First-principles data

Task: estimate the r²SCAN result for GaScN₂ (R-3m, no. 166) (under uniaxial strain of +2% in the [0001] direction).
Answer: volume 10.6 Å^3/atom

Task: estimate the PET-OMAD-S (machine-learned potential) result for NbTi₂C₂Si (P6₃mc, no. 186).
Answer: lowest q = 0 optical phonon frequency ν_opt (minus sign if imaginary) 83.22 cm⁻¹

Q: What does r²SCAN give for YTeF (P6₃mc, no. 186) (constrained to the YSeF lattice)?
A: The lowest q = 0 optical phonon frequency ν_opt (minus sign if imaginary) is -26.55 cm⁻¹, the orientationally averaged electronic relative permittivity εr,∞ is 6.165 and the static refractive index n(0) averaged over directions is 2.483.

Q: What does MACE-MPA-0 (machine-learned potential) give for HfBaTe₃ (R-3c, no. 167)?
A: The volume is 35.0 Å^3/atom.

Q: What does r²SCAN give for Ca₃MgSr₂Ba₆ (Imm2, no. 44) (under uniaxial strain of +1.5% in the [100] direction) (remark: without LO-TO splitting)?
A: The highest Γ-point phonon frequency is 123 cm⁻¹.

Q: What does r²SCAN give for MoWV₆ (Amm2, no. 38)?
A: The DOS near EF (about ±0.2 eV) is 1.286 states/eV per atom.

Q: What does PET-OMAD-S (machine-learned potential) give for Sc₃GeTe₂ (Immm, no. 71)?
A: The formation energy per atom is -1.16 eV atom⁻¹.

Q: What does MACE-MPA-0 (machine-learned potential) give for germanium disulfide (I-42d, no. 122) (ε_biax = -1.2% in the (110) plane)?
A: The volume is 25.0 Å^3/atom.
In the lab, unstrained GeS2 (I-42d) shows a volume of 22.88 Å³/atom (diffraction).

Task: estimate the HSE06 result for Sr₂Ge₄Sb₃As (Cm, no. 8).
Answer: computed bandgap energy 0.33 eV

Task: estimate the GGA-PBEsol result for Al₃GaN₄ (Amm2, no. 38) (under uniaxial strain of +2% in the [100] direction).
Answer: E_strain 3.828 meV per atom and longitudinal stress in uniaxial tension (+) or compression (−) 5.720 GPa

Task: estimate the mBEEF result for RuRh (P4/mmm) (remark: doubtful).
Answer: mixing enthalpy (reference states: Rh and Ru, both in space group Fm-3m) 0.668 meV per atom

Q: What does GGA-PBEsol give for SrNaSb (F-43m, no. 216)?
A: The orientationally averaged electronic relative permittivity εr,∞ is 6.785, the static refractive index n(0) averaged over directions is 2.605 and the linear birefringence (e-ray index minus o-ray index) is 0.000.

Task: estimate the HSE06 result for wurtzite indium arsenide (P6₃mc, no. 186) (under uniaxial strain of +0.8% in the [0001] direction).
Answer: computed smallest valence-to-conduction band gap at the same k-point 0.385 eV
Measurements on InAs (wurtzite, P63mc) find a band gap of 0.48 eV (nanostructure, 10 K, polarized photocurrent spectroscopy).

Task: estimate the SevenNet-0 (machine-learned potential) result for GaZnZr (C2/m, no. 12).
Answer: volume 17.5 Å^3/atom

Task: estimate the LDA result for Ga₂Cu₂SSe₃ (C2, no. 5).
Answer: computed bandgap energy 0.23 eV
Experiment gives CuGaS0.5Se1.5 (alloy, I-42d) a band gap of 1.87 eV (experimental value quoted from Samanta).

Q: What does HSE06 give for Zn₂CdSTe₂ (I-4m2, no. 119)?
A: The unit-cell edge length a is 4.270 Å, the lattice parameter c is 18.18 Å, the mass density is 5.316 g cm⁻³, the average nearest-neighbor distance is 2.568 Å, the minimum first-shell distance around Cd is 2.793 Å and the longest Cd–X distance (X = first-shell neighbor) is 2.793 Å.

Q: What does r²SCAN give for YRhIn2 (Cmcm) (+0.8% biaxial strain in the (100) plane)?
A: The volume is 21.8 Å^3/atom.

Task: estimate the LDA result for Be₄SeTe₃ (P-4m2, no. 115) (remark: without LO-TO splitting).
Answer: highest Γ-point phonon frequency 568 cm⁻¹

Task: estimate the AK13 result for B₄PAsSb₂ (R3m, no. 160).
Answer: directionally averaged hole effective mass (harmonic mean) 0.252 m₀

Task: estimate the HSE06 result for Cr₄NbTa (F-43m, no. 216) (constrained to the HfNbCr₄ lattice) (remark: without LO-TO splitting).
Answer: highest Γ-point phonon frequency 386 cm⁻¹

Q: What does r²SCAN give for Al5P3Sb2 (R3m)?
A: The electron band mass is 0.35 m₀.

Q: What does PET-MAD-S 1.6 (machine-learned potential) give for AuMgBa₂ (P4/mmm, no. 123)?
A: The volume is 35.7 Å^3/atom.

Q: What does mBJ give for B1 calcium selenide (under uniaxial strain of +0.5% in the [111] direction)?
A: The computed bandgap energy is 2.89 eV.
Experimentally, unstrained CaSe (NaCl type, Fm-3m) has a band gap of 3.85 eV (single crystal, 2 K, indirect, X conduction band to Γ valence band).

Q: What does PET-OMat-S (machine-learned potential) give for Cu3SbSe4 (I-42m)?
A: The formation energy per atom is -0.18 eV atom⁻¹.
As measured, Cu3SbSe4 (I-42m) has a formation enthalpy of -178.6 kJ/mol (powder, 298 K, EMF).

Task: estimate the MACE-MPA-0 (machine-learned potential) result for MoTa₂CB₂ (Pm, no. 6).
Answer: lowest q = 0 optical phonon frequency ν_opt (minus sign if imaginary) 85.58 cm⁻¹

Task: estimate the GGA-PBEsol result for Cu₃Pd (I4/mmm, no. 139).
Answer: formation energy per atom -0.08 eV atom⁻¹

Q: What does GGA-PBEsol give for Ca₂PF (Pmmn, no. 59) (ε_biax = +2% in the (001) plane)?
A: The lowest q = 0 optical phonon frequency ν_opt (minus sign if imaginary) is 89.86 cm⁻¹.

Q: What does HSEsol give for Ga₅Sb₃N₆As₂ (P3m1, no. 156) (constrained to the Ga₅Al₃N₆As₂ lattice)?
A: The computed bandgap energy is 0.00 eV.

Task: estimate the BLYP result for Mg3BN3 (P63/mmc) (-1.5% uniaxial strain along [1-100]).
Answer: computed bandgap energy 1.52 eV

Q: What does HISS+SOC give for Cu2Ni2AgAuIn4 (Cm)?
A: The volume is 17.4 Å^3/atom.

Q: What does rSCAN give for SnInO₂ (R-3m, no. 166) (remark: doubtful: it includes the strain energy of another functional's geometry)?
A: The formation energy per atom is -1.40 eV atom⁻¹.

Task: estimate the GGA-PBEsol result for Au₃Zr₂Mg (P4/mmm, no. 123).
Answer: formation energy per atom -0.57 eV atom⁻¹